Compound, Space group, System, Method, Remark, Theoretical band gap [eV], expt.
monoclinic lanthanum tantalate, "P21/c, no. 14", -, HSE06 hybrid DFT, -, 5.00, -
PdPtSe2O6, "P-1, no. 2", -, B1WC, -, 2.44, -
BaSrAgBi, "F-43m, no. 216", (111) in-plane biaxial strain of -1%, HSE06 hybrid DFT, -, 0.15, -
ordered Cd0.125Hg0.375Mg0.5S0.25Se0.75, "Cm, no. 8", "+2% [010] uniaxial strain, lateral dimensions fixed", r²SCAN-L, -, 0.53, -
SnGe2SSe5, "Cm, no. 8", -, TASK, -, 0.95, -
Ti3Mo2Ru5, "P4/mmm, no. 123", -, HSE06 hybrid DFT, -, 0.00, -
AuSnSb, "C2, no. 5", -, HSE06 hybrid DFT, -, 0.00, -
LaBi2O4Cl, P4/mmm, "+1% biaxial strain in the (001) plane, other dimensions held", HSE06 hybrid DFT, -, 2.13, "unstrained LaBi2O4Cl (P21/c): band gap = 2.79 eV (powder, optical absorption edge)"
Mg4Ta2O9, "P321, no. 150", -, DFT-LDA, -, 1.07, -
Sn2ZrS4Te2, "P-3m1, no. 164", "ε_[11-20] = -2.25%, uniaxial", HSE12s, -, 0.00, -
Ca3PdGa3Ge2, P-62m, +3% biaxial strain in the (0001) plane, HSE06 hybrid DFT, -, 0.00, -
SrLa2TiO6, "R-3, no. 148", fixed SrLa2SnO6 cell, HSE06 hybrid DFT, -, 4.63, -
AgCu2SbS4, "I-42m, no. 121", -, SCAN0, -, 1.46, -
ordered Cd0.75Mg0.25S0.75Se0.25, "Amm2, no. 38", -, HSE06 hybrid DFT, -, 2.23, -
ordered W0.75Mo0.25O3, "Pmm2, no. 25", (010) in-plane biaxial strain of -0.5%, HSE06@PBE, -, 1.99, -
ordered Sn0.8Ge0.2Te, "I4, no. 79", "+3% (001) biaxial strain, out-of-plane dimension fixed", HSE06 hybrid DFT, -, 0.87, -
NiV2MoO6, "R3, no. 146", -, BEEF-vdW, not the ground state, 0.00, -
ScZrTaO6, "P42nm, no. 102", at 20 GPa, HSE06 hybrid DFT, -, 4.87, -
CoAl6Ge2, "P-6, no. 174", -, PBEsol+DMFT, -, 0.00, -
C6H10N2O4, Ibam, at 4 GPa, DD-r²SCANH, -, 3.32, -
CrPO4, Cmcm, at 15 GPa, HSE06 hybrid DFT, -, 3.88, -
Zr2Ru3IrSi2Ge, "Amm2, no. 38", -, HSE06 hybrid DFT, -, 0.00, -
HfGeO4, Cmmm, -, WC, -, 1.32, -
ScBiO3, Cc, at 5 GPa, HSEsol, -, 3.60, -
SrCaV2O7, "C2, no. 5", fixed CaCdV2O7 cell, r2SCAN meta-GGA, -, 3.74, -
Cu2HgSiSSe3, "Cm, no. 8", -, GW (G₀W₀@PBEsol), -, 0.40, -
La4Y2Ge3Se3, "C2/m, no. 12", -, DFT (PBEsol), -, 0.00, -
LiH3N3C3Se3Cl, "R3m, no. 160", at 2 GPa, HSE06+D3, -, 1.77, -
NbWMoS6, "P3m1, no. 156", -, HSE06+D3(BJ), -, 0.00, -
TiPdGe, "Pnma, no. 62", "-1.5% (100) biaxial strain, out-of-plane dimension fixed", vdW-DF3-opt1, -, 0.00, -
TiAl7, Fm-3m, "+2% biaxial strain in the (001) plane, other dimensions held", HSE06 hybrid DFT, -, 0.00, -
ZnAlPSe, R3m, -, r2SCAN meta-GGA, -, 2.49, -